Relaxed structures from a DFT study of Re on Ti's site in Pb2ZrTiO6 (R3m)

They can include metastable forms and reference structures, such as a clean host or a free molecule. Learned potentials proposed many of the starting structures, and made any amorphous part.

A periodic cell (O36Pb12ReTi5Zr6, charge +1, atomic moments summing to 1.9 μB), relaxed in r2SCAN with forces of up to 0.26 eV/Å left:
60
Lattice="5.7339 -6.621 -4.7477 -2.867 8.2762 -4.7477 5.7339 6.621 4.7477" pbc="T T T"
O 4.212 2.525 -7.533
Re 2.857 1.666 -6.326
O 5.608 -1.661 -5.287
O 2.71 3.268 -5.284
O 4.353 5.745 -5.271
O 1.454 5.834 -5.322
O 7.216 5.863 -5.314
O 4.197 0.841 -5.249
Pb 2.924 -1.613 -4.813
Pb 5.787 3.358 -4.824
Zr 5.781 0.015 -3.9
Zr 2.869 4.964 -3.921
Zr 8.596 5.012 -3.888
O 4.23 -0.865 -2.86
O 5.697 1.764 -2.888
O 1.229 4.215 -2.88
O 7.004 4.156 -2.888
O 2.8 6.696 -2.869
O 1.468 9.006 -2.889
O 7.209 9.004 -2.852
O 7.211 -0.945 -2.832
O 4.288 4.031 -2.843
O 8.579 6.749 -2.831
O 4.171 9.062 -2.846
Pb 5.585 -3.131 -2.53
Pb 3 1.684 -2.464
Pb 8.711 1.784 -2.492
Pb 0.203 6.621 -2.521
Pb 5.669 6.598 -2.446
Ti 2.809 -1.636 -1.499
Ti 8.553 -1.639 -1.512
Ti 0.031 3.333 -1.51
Ti 5.746 3.309 -1.513
Ti 2.87 8.323 -1.506
O 2.867 0 -0.557
O 4.346 2.414 -0.558
O 7.195 2.524 -0.571
O 1.464 2.561 -0.57
O 5.598 4.949 -0.555
O 1.41 7.418 -0.582
O 8.667 -0.009 -0.535
O 10.094 2.384 -0.543
O 7.135 7.358 -0.543
O 4.258 7.465 -0.547
O 2.74 9.932 -0.538
O 4.37 12.33 -0.508
Pb 5.624 0.037 -0.067
Pb 2.971 4.998 -0.071
Pb 5.71 10.003 -0.066
Zr 2.801 1.666 0.867
Zr 8.53 1.669 0.865
Zr 5.769 6.652 0.86
O 3.025 3.425 1.876
O 8.725 3.399 1.876
O 7.211 5.664 1.918
O 4.226 5.795 1.904
O 5.736 8.374 1.908
O 4.254 10.604 1.907
Pb 5.58 3.389 2.252
Pb 5.511 6.693 4.481

A periodic cell (O36Pb12ReTi5Zr6, charge -3), relaxed in r2SCAN with forces of up to 0.41 eV/Å left:
60
Lattice="5.7339 -6.621 -4.7477 -2.867 8.2762 -4.7477 5.7339 6.621 4.7477" pbc="T T T"
O 4.237 2.458 -7.636
Re 2.85 1.657 -6.368
O 5.689 -1.683 -5.268
O 4.318 0.744 -5.262
O 1.443 5.838 -5.301
O 4.327 5.812 -5.301
O 7.173 5.805 -5.342
O 2.866 3.324 -5.21
Pb 2.897 -1.522 -4.861
Pb 5.71 3.362 -4.817
Zr 2.836 4.937 -3.975
Zr 5.723 0.04 -3.936
Zr 8.588 5.018 -3.931
O 4.214 -0.872 -2.861
O 7.197 -0.935 -2.879
O 5.674 1.778 -2.89
O 1.303 4.145 -2.853
O 7.035 4.122 -2.886
O 4.405 4.19 -2.853
O 2.917 6.725 -2.887
O 1.484 9.01 -2.893
O 4.165 9.117 -2.88
O 8.597 6.655 -2.805
O 7.202 9.118 -2.834
Pb 5.706 -3.167 -2.478
Pb 8.719 1.702 -2.458
Pb 5.582 6.508 -2.495
Pb 2.944 1.682 -2.448
Pb 0.005 6.652 -2.445
Ti 2.848 -1.646 -1.573
Ti 8.606 -1.627 -1.559
Ti 0.001 3.349 -1.578
Ti 5.772 3.318 -1.555
Ti 2.861 8.297 -1.556
O 2.841 0.022 -0.597
O 8.608 0.014 -0.563
O 1.397 2.42 -0.587
O 10.062 2.406 -0.561
O 4.289 2.454 -0.604
O 7.177 2.508 -0.588
O 1.437 7.404 -0.575
O 4.279 7.422 -0.585
O 4.346 12.313 -0.556
O 5.688 4.96 -0.546
O 2.821 9.91 -0.541
O 7.186 7.434 -0.436
Pb -0.005 0.242 -0.169
Pb 5.723 9.987 -0.085
Pb 5.71 0.017 -0.047
Pb 2.893 5.04 -0.046
Zr 2.848 1.675 0.825
Zr 8.604 1.669 0.842
Zr 5.787 6.661 0.786
O 4.171 5.787 1.842
O 2.891 3.412 1.861
O 8.65 3.432 1.864
O 7.177 5.679 1.918
O 5.657 8.357 1.902
O 4.338 10.664 1.884
Pb 5.744 3.401 2.296

A periodic cell (O78Pb26ReTi12Zr13, charge -3), relaxed in r2SCAN with forces of up to 0.13 eV/Å left:
130
Lattice="11.4679 -3.3105 4.7477 8.6009 1.6552 -9.4954 2.867 8.2762 9.4954" pbc="T T T"
O 10.003 2.496 -7.575
Re 8.603 1.682 -6.375
O 12.938 0.817 -5.306
O 15.784 0.857 -5.327
O 7.159 0.826 -5.214
O 10.054 0.832 -5.223
O 8.615 3.369 -5.222
Pb 11.421 3.312 -4.784
Zr 11.455 0.037 -3.911
Zr 17.208 0.022 -3.91
Zr 8.612 4.972 -3.914
O 12.985 -0.874 -2.865
O 15.687 -0.852 -2.868
O 17.231 1.794 -2.878
O 12.827 4.108 -2.888
O 18.676 -0.813 -2.819
O 5.702 1.779 -2.842
O 11.499 1.774 -2.849
O 7.079 4.14 -2.849
O 10.146 4.144 -2.844
Pb 8.624 1.685 -2.46
Pb 14.324 1.676 -2.439
Pb 11.462 6.649 -2.427
Ti 14.344 -1.61 -1.541
Ti 5.748 3.334 -1.533
Ti 11.476 3.34 -1.527
Ti 17.202 3.328 -1.535
O 2.848 0.028 -0.568
O 8.607 0.03 -0.589
O 14.348 0.036 -0.58
O 4.295 2.529 -0.558
O 7.183 2.499 -0.585
O 10.038 2.503 -0.581
O 12.936 2.518 -0.567
O 15.774 2.501 -0.594
O 18.648 2.551 -0.562
O 17.201 5.005 -0.585
O 10.048 7.478 -0.56
O 12.899 7.483 -0.56
O 11.502 4.981 -0.55
Pb 5.736 0.017 -0.036
Pb 11.48 0.021 -0.043
Pb 17.268 -0.01 -0.047
Pb 8.611 4.998 -0.036
Pb 14.324 4.992 -0.041
Zr 2.868 1.686 0.846
Zr 8.607 1.674 0.844
Zr 11.474 6.662 0.847
Zr 14.353 1.676 0.853
O 11.476 -1.536 1.864
O 4.391 0.785 1.873
O 7.104 0.784 1.856
O 10.122 0.796 1.86
O 12.836 0.798 1.86
O 15.869 0.806 1.865
O 8.577 3.421 1.855
O 14.37 3.426 1.862
O 20.086 3.448 1.884
O 2.864 3.45 1.88
O 7.267 5.792 1.861
O 9.945 5.754 1.88
O 13.009 5.769 1.887
O 15.684 5.775 1.864
O 18.729 5.781 1.876
O 11.468 8.331 1.944
Pb 8.597 -1.641 2.314
Pb 14.387 -1.644 2.31
Pb 5.745 3.327 2.31
Pb 17.222 3.314 2.316
Pb 11.485 3.353 2.3
Pb 8.563 8.273 2.319
Pb 14.328 8.302 2.332
Ti 5.73 0.026 3.21
Ti 11.479 0.035 3.216
Ti 8.615 4.986 3.214
Ti 14.332 4.993 3.216
Ti 20.077 4.977 3.219
O 7.151 4.144 4.148
O 10.073 -0.841 4.175
O 12.884 -0.838 4.181
O 5.741 1.685 4.156
O 11.477 1.687 4.158
O 17.201 1.693 4.19
O 10.039 4.139 4.154
O 12.905 4.139 4.153
O 4.308 4.159 4.159
O 15.795 4.164 4.169
O 18.643 4.157 4.176
O 8.564 6.619 4.19
O 14.367 6.629 4.188
O 20.106 6.648 4.179
Pb 11.472 -3.218 4.64
Pb 8.599 1.681 4.71
Pb 14.353 1.678 4.71
Pb 5.768 6.673 4.717
Pb 17.19 6.657 4.716
Pb 11.473 6.761 4.695
Zr 5.732 3.338 5.597
Zr 17.199 3.338 5.596
Zr 11.475 3.356 5.605
Zr 8.625 8.315 5.578
O 12.981 2.449 6.603
O 7.261 2.471 6.596
O 9.965 2.454 6.601
O 15.681 2.484 6.614
O 5.727 5.08 6.614
O 11.478 5.084 6.619
O 17.246 5.088 6.616
O 4.374 7.418 6.627
O 7.064 7.429 6.627
O 12.826 7.403 6.645
O 10.099 7.386 6.654
Pb 11.469 0.059 7.076
Pb 8.61 5.022 7.066
Pb 14.337 5.021 7.067
Ti 14.345 1.677 7.969
Ti 5.74 6.648 7.968
Ti 11.468 6.65 7.958
O 12.907 0.9 8.941
O 14.339 3.355 8.91
O 7.181 5.827 8.922
O 10.036 5.801 8.931
O 12.902 5.806 8.933
O 15.764 5.817 8.918
O 18.616 5.799 8.938
Pb 11.478 3.322 9.46
Zr 8.609 4.977 10.347
Zr 14.342 4.991 10.34
O 12.836 4.115 11.377
O 8.615 6.736 11.358

A periodic cell (O36Pb12ReTi5Zr6, charge -3), relaxed in r2SCAN with forces of up to 0.19 eV/Å left:
60
Lattice="5.7339 -6.621 -4.7477 -2.867 8.2762 -4.7477 5.7339 6.621 4.7477" pbc="T T T"
O 4.379 2.285 -7.696
Pb 2.915 4.657 -7.212
Re 2.888 1.775 -6.348
O 5.855 -1.605 -5.265
O 1.329 5.543 -5.271
O 7.08 5.7 -5.316
O 4.224 5.904 -5.27
O 4.254 0.767 -5.18
O 3.06 3.2 -4.804
Pb 5.668 3.26 -4.822
Pb 0.006 3.376 -4.824
Zr 5.666 -0.004 -3.89
Zr 8.584 5.016 -3.912
Zr 2.863 4.997 -3.848
O 7.339 -0.67 -2.864
O 5.531 1.821 -2.857
O 7.184 3.97 -2.858
O -1.268 4.287 -2.857
O 8.488 6.76 -2.885
O 4.287 8.883 -2.89
O 7.206 9.16 -2.899
O 1.627 9.293 -2.865
O 4.297 -1.01 -2.804
O 1.567 -0.702 -2.768
Pb 2.799 1.732 -2.778
O 2.601 6.779 -2.841
O 1.427 4.016 -2.73
O 4.506 4.427 -2.726
Pb 8.496 1.685 -2.496
Pb -0.038 6.609 -2.468
Pb 5.745 6.706 -2.437
Ti 8.558 -1.657 -1.535
Ti 2.9 -1.647 -1.54
Ti -0.025 3.321 -1.527
Ti 5.696 3.378 -1.529
Ti 2.836 8.317 -1.526
O 8.727 0.001 -0.598
O 7.059 2.332 -0.594
O 4.215 7.32 -0.565
O 3.051 9.966 -0.56
O 3.087 -0.078 -0.484
O 1.287 2.339 -0.51
O 4.25 2.704 -0.523
O 9.91 2.659 -0.544
O 6.001 4.994 -0.495
O 1.366 7.669 -0.502
O 4.223 12.55 -0.547
O 7.105 7.657 -0.368
Pb 5.726 0.038 -0.065
Pb 8.582 4.976 -0.061
Pb 2.82 4.986 -0.038
Zr 2.874 1.647 0.752
Zr 8.587 1.664 0.804
Zr 5.746 6.671 0.85
O 2.635 3.396 1.87
O 8.379 3.414 1.853
O 4.296 5.581 1.864
O 5.535 8.39 1.952
Pb 5.711 3.346 2.248
Pb 5.787 6.597 4.548

A periodic cell (O36Pb12ReTi5Zr6, charge -3), relaxed in r2SCAN with forces of up to 0.20 eV/Å left:
60
Lattice="5.7339 -6.621 -4.7477 -2.867 8.2762 -4.7477 5.7339 6.621 4.7477" pbc="T T T"
O 4.312 2.395 -7.628
Pb 2.705 4.611 -7.289
Re 2.788 1.852 -6.321
O 5.667 -1.567 -5.302
O 1.526 5.631 -5.322
O 7.234 5.92 -5.311
Pb 0.355 3.231 -5.175
O 4.206 0.853 -5.131
O 4.407 5.892 -5.105
Pb 3.156 -1.766 -4.997
O 1.428 1.001 -4.977
Pb 5.753 3.151 -4.942
O 3.169 3.182 -4.719
Zr 5.775 -0.042 -3.886
Zr 8.683 4.975 -3.932
Zr 2.896 4.991 -3.818
O 7.215 8.932 -3.173
Pb 3.052 1.506 -2.943
O 5.564 1.838 -2.856
O 6.977 4.197 -2.943
O 1.577 9.244 -2.885
O 4.236 -0.831 -2.815
O 7.278 -0.828 -2.822
O 1.254 4.147 -2.833
O 8.522 6.727 -2.808
O 2.603 6.807 -2.837
O 4.243 9.007 -2.816
Pb 8.816 1.701 -2.552
Pb 5.908 6.411 -2.556
O 4.332 4.405 -2.515
Pb -0.023 6.627 -2.495
Ti 0.052 3.28 -1.583
Ti 2.861 -1.698 -1.547
Ti 8.529 -1.681 -1.55
Ti 5.736 3.343 -1.528
Ti 2.919 8.282 -1.496
O 8.743 0.072 -0.715
O 7.174 2.507 -0.616
O 1.402 2.571 -0.486
O 9.99 2.62 -0.482
O 5.942 5.033 -0.518
O 4.199 7.396 -0.488
O 1.327 7.601 -0.535
O 2.802 9.959 -0.548
O 3.12 -0.123 -0.416
O 4.372 2.68 -0.399
O 4.416 12.447 -0.403
Pb 5.555 -0.069 -0.063
Pb 3.002 4.884 -0.103
Zr 2.793 1.605 0.74
Zr 8.506 1.622 0.764
Zr 5.826 6.586 0.883
O 4.244 5.642 1.802
O 8.694 3.299 1.954
O 2.904 3.355 1.98
O 7.259 5.749 2.078
O 5.551 8.303 2.083
O 4.206 10.738 2.095
Pb 5.453 3.182 2.158
Pb 5.556 6.47 4.488

A periodic cell (O78Pb26ReTi12Zr13, charge -3), relaxed in r2SCAN:
130
Lattice="11.4679 -3.3105 4.7477 8.6009 1.6552 -9.4954 2.867 8.2762 9.4954" pbc="T T T"
O 10.035 2.43 -7.605
Re 8.527 1.876 -6.289
O 10.002 0.742 -5.278
O 15.712 0.802 -5.324
O 12.872 0.918 -5.274
O 7.137 0.947 -5.025
Pb 11.404 3.26 -4.835
O 9.05 3.076 -4.637
Zr 17.122 -0.022 -3.974
Zr 11.42 0.006 -3.883
Zr 8.633 4.998 -3.846
O 18.694 -0.93 -3.095
O 13.008 -0.758 -2.861
O 11.28 1.807 -2.864
O 7.112 3.98 -2.874
O 15.718 -0.931 -2.835
O 17.22 1.681 -2.836
O 12.864 4.013 -2.844
O 5.523 1.696 -2.675
Pb 8.676 1.723 -2.686
O 10.2 4.397 -2.645
Pb 14.331 1.673 -2.419
Pb 11.443 6.587 -2.423
Ti 14.336 -1.655 -1.51
Ti 5.76 3.277 -1.55
Ti 17.227 3.312 -1.489
Ti 11.462 3.355 -1.483
O 3.029 0.034 -0.598
O 12.873 2.43 -0.57
O 15.724 2.55 -0.57
O 14.33 -0.003 -0.547
O 18.612 2.375 -0.536
O 7.121 2.49 -0.493
O 10.007 2.604 -0.54
O 4.241 2.68 -0.491
O 17.25 4.924 -0.535
O 11.66 5.004 -0.463
O 10.04 7.48 -0.548
O 12.905 7.582 -0.497
O 8.642 -0.093 -0.436
Pb 17.554 -0.112 -0.396
Pb 11.566 0.03 -0.057
Pb 5.756 -0.003 -0.033
Pb 8.554 4.925 -0.047
Pb 14.277 4.933 -0.038
Zr 2.862 1.648 0.822
Zr 8.6 1.663 0.832
Zr 14.415 1.624 0.874
Zr 17.157 6.611 0.889
Zr 11.468 6.673 0.908
O 11.342 -1.523 1.831
O 12.863 0.733 1.847
O 14.203 3.443 1.842
O 7.141 0.762 1.894
O 4.449 0.869 1.869
O 10.193 0.944 1.869
O 2.811 3.41 1.895
O 19.983 3.427 1.948
O 8.525 3.454 1.873
O 15.718 5.679 1.912
O 9.98 5.769 1.91
O 18.756 5.817 1.862
O 7.315 5.92 1.939
O 11.403 8.454 1.926
O 13.044 5.925 1.953
O 15.859 0.996 2.077
Pb 8.57 -1.652 2.226
Pb 14.405 -1.698 2.286
Pb 5.693 3.235 2.298
Pb 11.468 3.218 2.285
Pb 17.18 3.221 2.312
Pb 8.572 8.126 2.309
Pb 14.131 8.294 2.318
Ti 5.69 0.004 3.233
Ti 11.458 -0.016 3.213
Ti 20.03 4.964 3.225
Ti 8.615 4.935 3.262
Ti 14.312 4.958 3.253
O 9.98 -0.731 4.128
O 20.136 6.672 4.081
O 12.853 -0.894 4.156
O 5.82 1.675 4.165
O 11.557 1.671 4.152
O 17.385 1.712 4.217
O 4.309 4.1 4.18
O 10.026 4.077 4.167
O 15.746 4.063 4.159
O 7.17 4.197 4.225
O 12.879 4.207 4.201
O 18.618 4.271 4.238
O 8.721 6.615 4.224
O 14.448 6.606 4.244
Pb 8.581 1.63 4.722
Pb 14.407 1.569 4.67
Pb 5.723 6.597 4.722
Pb 11.398 6.587 4.714
Pb 17.072 6.598 4.711
Zr 11.494 3.232 5.633
Zr 5.725 3.296 5.633
Zr 17.197 3.3 5.624
Zr 8.605 8.31 5.64
O 7.253 2.393 6.622
O 9.921 2.443 6.636
O 15.727 2.37 6.618
O 11.389 5.034 6.579
O 17.08 5.096 6.605
O 7.09 7.286 6.605
O 4.43 7.507 6.644
O 13.052 2.557 6.696
O 5.618 5.041 6.664
O 10.073 7.357 6.72
O 12.814 7.362 6.679
Pb 11.379 -0.317 7.008
Pb 8.72 5.008 7.044
Pb 14.298 4.865 7.055
Ti 14.313 1.6 7.996
Ti 5.77 6.607 7.986
Ti 11.476 6.658 7.999
O 14.438 3.292 8.947
O 12.841 5.637 8.904
O 10.04 5.722 8.942
O 18.558 5.677 8.94
O 7.171 5.756 8.935
O 15.711 5.867 8.927
O 12.913 0.812 8.984
Pb 11.449 3.427 9.433
Zr 14.348 4.966 10.348
O 12.852 4.041 11.345
O 8.587 6.735 11.364
Pb 14.261 4.893 14.066

A periodic cell (O36Pb12ReTi5Zr6, atomic moments summing to 2.8 μB), relaxed in r2SCAN with forces of up to 0.12 eV/Å left:
60
Lattice="5.7339 -6.621 -4.7477 -2.867 8.2762 -4.7477 5.7339 6.621 4.7477" pbc="T T T"
O 4.303 2.3 -7.659
Re 2.868 1.64 -6.364
O 5.774 -1.692 -5.296
O 4.316 0.719 -5.293
O 3.015 3.33 -5.271
O 7.09 5.713 -5.275
O 1.362 5.752 -5.263
O 4.259 5.881 -5.307
Pb 2.925 -1.669 -4.834
Pb 5.699 3.345 -4.811
Zr 5.74 0.018 -3.893
Zr 2.837 4.928 -3.923
Zr 8.595 4.964 -3.894
O 4.231 -0.967 -2.866
O 7.224 -0.898 -2.868
O 7.142 3.964 -2.851
O 4.456 4.206 -2.892
O 2.89 6.688 -2.87
O 1.531 9.03 -2.865
O 4.244 9.006 -2.887
O 5.583 1.743 -2.848
O 1.404 3.959 -2.835
O 8.531 6.632 -2.797
O 7.259 9.132 -2.815
Pb 5.92 -3.19 -2.514
Pb 2.93 1.682 -2.495
Pb 8.725 1.692 -2.49
Pb 5.558 6.511 -2.517
Pb 0.033 6.661 -2.463
Ti 2.91 -1.681 -1.536
Ti 8.664 -1.646 -1.514
Ti 0.014 3.32 -1.519
Ti 5.783 3.283 -1.512
Ti 2.868 8.281 -1.525
O 2.825 -0.003 -0.597
O 8.612 0.008 -0.58
O 4.222 2.547 -0.59
O 9.942 2.581 -0.572
O 5.764 4.955 -0.576
O 4.261 7.378 -0.572
O 1.436 7.457 -0.554
O 2.975 9.914 -0.582
O 4.241 12.483 -0.557
O 1.324 2.356 -0.536
O 7.081 2.424 -0.513
O 7.151 7.533 -0.431
Pb 0.259 0.02 -0.274
Pb 5.874 -0.039 -0.069
Pb 2.892 5.003 -0.053
Pb 5.709 9.872 -0.062
Zr 2.94 1.655 0.842
Zr 5.775 6.612 0.821
Zr 8.665 1.63 0.856
O 2.727 3.364 1.897
O 8.446 3.387 1.902
O 4.212 5.67 1.874
O 7.209 5.75 1.929
O 5.55 8.322 1.923
O 4.418 10.738 1.86
Pb 5.919 3.32 2.244

A periodic cell (O78Pb26ReTi12Zr13, atomic moments summing to 2.8 μB), relaxed in r2SCAN:
130
Lattice="11.4679 -3.3105 4.7477 8.6009 1.6552 -9.4954 2.867 8.2762 9.4954" pbc="T T T"
O 9.978 2.408 -7.636
Re 8.591 1.664 -6.357
O 10.054 0.782 -5.287
O 12.905 0.843 -5.306
O 15.752 0.812 -5.321
O 7.117 0.856 -5.253
O 8.668 3.36 -5.274
Pb 11.425 3.318 -4.772
Zr 11.463 0.022 -3.876
Zr 17.22 -0.003 -3.886
Zr 8.588 4.959 -3.877
O 12.978 -0.871 -2.865
O 15.674 -0.873 -2.887
O 5.634 1.759 -2.861
O 11.399 1.766 -2.857
O 17.104 1.768 -2.881
O 7.087 4.05 -2.86
O 12.828 4.061 -2.865
O 10.144 4.166 -2.862
O 18.695 -0.81 -2.82
Pb 14.417 1.654 -2.451
Pb 8.636 1.665 -2.449
Pb 11.441 6.603 -2.442
Ti 14.318 -1.639 -1.506
Ti 5.743 3.325 -1.503
Ti 11.481 3.313 -1.496
Ti 17.202 3.32 -1.506
O 2.822 0.011 -0.572
O 8.622 0.013 -0.579
O 14.373 0.014 -0.579
O 7.127 2.446 -0.572
O 4.255 2.526 -0.572
O 9.992 2.532 -0.581
O 12.865 2.459 -0.551
O 15.73 2.532 -0.579
O 18.603 2.478 -0.568
O 11.513 4.977 -0.565
O 17.225 4.985 -0.583
O 9.995 7.402 -0.573
O 12.848 7.526 -0.568
Pb 5.768 -0.004 -0.031
Pb 11.465 0.014 -0.025
Pb 17.212 -0.023 -0.038
Pb 14.32 4.947 -0.031
Pb 8.6 4.988 -0.04
Zr 2.899 1.686 0.87
Zr 8.601 1.671 0.87
Zr 14.333 1.655 0.877
Zr 11.459 6.629 0.867
Zr 17.197 6.62 0.879
O 11.38 -1.559 1.887
O 7.099 0.739 1.864
O 12.839 0.722 1.877
O 4.402 0.808 1.879
O 10.136 0.829 1.867
O 15.867 0.817 1.873
O 2.791 3.418 1.888
O 8.516 3.416 1.878
O 14.281 3.41 1.871
O 20.007 3.417 1.875
O 9.955 5.702 1.87
O 15.684 5.719 1.875
O 7.266 5.8 1.87
O 12.989 5.769 1.876
O 18.72 5.769 1.878
O 11.416 8.35 1.899
Pb 8.61 -1.65 2.307
Pb 14.397 -1.639 2.29
Pb 5.762 3.325 2.32
Pb 11.47 3.338 2.304
Pb 17.214 3.326 2.312
Pb 8.524 8.252 2.318
Pb 14.391 8.268 2.324
Ti 5.742 0.009 3.249
Ti 11.467 0.012 3.248
Ti 8.594 4.971 3.245
Ti 14.325 4.974 3.246
Ti 20.065 4.971 3.249
O 12.841 -0.887 4.189
O 9.994 -0.781 4.17
O 5.778 1.667 4.173
O 11.5 1.663 4.174
O 17.23 1.66 4.18
O 4.269 4.118 4.182
O 10.004 4.115 4.172
O 15.736 4.098 4.174
O 7.126 4.184 4.173
O 12.872 4.163 4.174
O 18.604 4.171 4.173
O 8.598 6.626 4.177
O 14.365 6.614 4.181
O 20.077 6.627 4.174
Pb 8.587 1.649 4.713
Pb 14.328 1.694 4.712
Pb 5.729 6.64 4.719
Pb 17.21 6.649 4.715
Pb 11.477 6.674 4.713
Zr 5.721 3.318 5.629
Zr 11.455 3.332 5.62
Zr 17.186 3.322 5.619
Zr 8.609 8.287 5.62
O 9.962 2.394 6.618
O 15.685 2.403 6.618
O 7.266 2.494 6.619
O 12.98 2.461 6.618
O 5.677 5.077 6.629
O 11.416 5.074 6.625
O 17.187 5.069 6.626
O 4.372 7.442 6.635
O 7.069 7.393 6.625
O 10.116 7.421 6.638
O 12.825 7.369 6.623
Pb 11.521 0.085 7.062
Pb 8.601 4.972 7.06
Pb 14.312 5.027 7.053
Ti 14.342 1.68 7.999
Ti 5.738 6.62 7.984
Ti 11.452 6.63 7.992
O 12.868 0.907 8.936
O 14.367 3.333 8.913
O 7.139 5.781 8.928
O 10.002 5.836 8.934
O 12.875 5.773 8.915
O 15.737 5.84 8.927
O 18.597 5.769 8.924
Pb 3.033 8.297 9.292
Pb 11.457 3.299 9.469
Zr 14.319 4.973 10.363
O 12.821 4.063 11.374
O 8.545 6.72 11.372

A periodic cell (O36Pb12ReTi5Zr6, charge +2, atomic moments summing to 0.9 μB), relaxed in r2SCAN with forces of up to 0.22 eV/Å left:
60
Lattice="5.7339 -6.621 -4.7477 -2.867 8.2762 -4.7477 5.7339 6.621 4.7477" pbc="T T T"
O 4.186 2.423 -7.575
Re 2.852 1.652 -6.34
O 5.595 -1.629 -5.295
O 4.135 0.901 -5.292
O 2.846 3.3 -5.301
O 7.082 5.736 -5.262
O 4.252 5.854 -5.289
O 1.334 5.806 -5.232
Pb 3.016 -1.776 -4.906
Pb 5.839 3.382 -4.835
Zr 5.813 -0.004 -3.903
Zr 2.882 4.918 -3.941
Zr 8.598 5.016 -3.889
O 4.132 -0.824 -2.888
O 4.405 4.172 -2.869
O 2.796 6.667 -2.862
O 1.498 9.014 -2.851
O 4.232 8.993 -2.857
O 7.174 -0.919 -2.83
O 5.556 1.733 -2.846
O 7.098 4.001 -2.849
O 1.289 4.127 -2.827
O 8.505 6.706 -2.756
O 7.255 9.058 -2.719
Pb 6.021 -3.214 -2.584
Pb 0.286 6.572 -2.583
Pb 3.079 1.591 -2.519
Pb 8.74 1.782 -2.512
Pb 5.564 6.511 -2.499
Ti 2.932 -1.692 -1.561
Ti 8.657 -1.615 -1.5
Ti 0.032 3.322 -1.51
Ti 5.774 3.285 -1.51
Ti 2.872 8.332 -1.508
O 2.751 0.026 -0.58
O 4.213 2.541 -0.56
O 5.664 4.955 -0.552
O 4.244 7.406 -0.554
O 1.374 7.484 -0.559
O 8.572 0.005 -0.536
O 7.082 2.448 -0.485
O 1.284 2.454 -0.458
O 9.915 2.595 -0.532
O 7.147 7.538 -0.49
O 2.867 9.926 -0.54
O 4.238 12.473 -0.537
Pb 0.305 -0.002 -0.429
Pb 5.862 -0.043 -0.096
Pb 3.013 4.932 -0.108
Pb 5.704 9.96 -0.058
Zr 5.755 6.634 0.822
Zr 2.934 1.646 0.855
Zr 8.63 1.622 0.856
O 2.737 3.38 1.902
O 8.479 3.41 1.894
O 4.198 5.695 1.886
O 4.314 10.672 1.868
O 7.095 5.743 2.005
O 5.589 8.339 1.965
Pb 5.881 3.411 2.229
